Calculated properties

crystal, symmetry, case, theory, remark, volume per atom [Å³/atom], measured
TaIr3Ga2, P4/mmm, at 5 GPa, r²SCAN-L, -, 14.4, -
MnPd2Co3, "C2/m, no. 12", -, r2SCAN, -, 13.1, -
Ag2LiSbTe4, I-42m, -, r2SCAN, -, 33.2, -
Zr4P3O, "Cmmm, no. 65", -, r2SCAN, -, 16.9, -
σ-Ni2P2O7, P21/c, -, SevenNet-0 (machine-learned potential), not the ground state, 10.7, volume 10.71 Å³/atom (diffraction)
C8H18N2O4, "C2/m, no. 12", at 2 GPa, rVV10, -, 7.4, "C8H18N2O4 (C2/m) at ambient pressure: volume 8.38 Å³/atom (298 K, diffraction)"
Zn2Sn2HgTe5, P1, -, PBEsol, -, 29.9, -
MnPtSe3S, "Pm, no. 6", all spins aligned parallel, r²SCAN+rVV10, -, 20.8, -